How well do first-principles methods describe Mg2CeCu9 (P63/mmc)?

Lattice constant a. Calculations give 4.902 Å with DFT (LDA). Experiment gives 5.05 Å (hexagonal, ordered CeNi3-derived, 300 K, powder x-ray diffraction).

Band gap. Calculations give 0.00 eV with DFT-r2SCAN, 0.00 eV with revPBE, 0.00 eV with DFT (LDA) and 0.00 eV with r²SCAN+D3(BJ). In the lab it is 0 eV (a metal, no gap).

Lattice constant c. Calculations give 15.73 Å with DFT (LDA). In the lab it is 16.29 Å (hexagonal, ordered CeNi3-derived, 300 K, powder x-ray diffraction).